Nb3TaN4 (P-6m2) by r²SCAN -> volume 10.6 Å³/atom
α-Ta2C, pressurized to 3 GPa by rev-vdW-DF2 -> volume 13.6 Å³/atom [measured: Ta2C (P-3m1) at ambient pressure: volume = 13.77 Å³/atom (293 K, diffraction)]
Na2HgO2 (I4/mmm), (001) plane strained biaxially by -4.5% by PET-OMat-S (machine-learned potential) -> volume 14.9 Å³/atom [measured: unstrained Na2HgO2 (I4/mmm): volume = 15.58 Å³/atom (diffraction)]
GaAlSb2 (P-4m2) by GGA-PBE -> volume 30.4 Å³/atom
Pt (Fm-3m), (001) plane strained biaxially by -1.2% by GFN1-xTB (tight binding) -> volume 17.2 Å³/atom [measured: unstrained Pt (Fm-3m): volume = 15.09 Å³/atom (diffraction)]
FeB-type TiSi (Pnma) by GGA-PBEsol -> volume 14.5 Å³/atom
SrAlGeH (P3m1), (0001) plane strained biaxially by -1% by GGA-PBE -> volume 19.5 Å³/atom
InAl2P3 (I-4m2) by SCAN -> volume 22.0 Å³/atom
Ta2Si (I4/mcm) by GGA-PBE -> volume 16.2 Å³/atom
SnSi3 (Fmm2), +0.5% biaxial strain in the (001) plane by MACE-MPA-0 (machine-learned potential) -> volume 25.3 Å³/atom
IrPtSi2 (P4/mmm) by GGA-PBEsol -> volume 13.6 Å³/atom
zinc-blende AlAs (F-43m), at 8 GPa by GGA-PBEsol -> volume 20.8 Å³/atom [measured: AlAs (F-43m) at ambient pressure: volume = 22.67 Å³/atom (diffraction)]
Cs2HgO2 (I4/mmm) by GGA-PBEsol -> volume 27.5 Å³/atom [measured: volume = 27.46 Å³/atom (diffraction)]
CaLa (P4/mmm) by r2SCAN+D4 -> volume 39.7 Å³/atom
HfZrGeSi (P4/mmm) by r²SCAN -> volume 19.8 Å³/atom
VSc (Pm-3m) by GGA-PBEsol (remark: not the ground state) -> volume 18.7 Å³/atom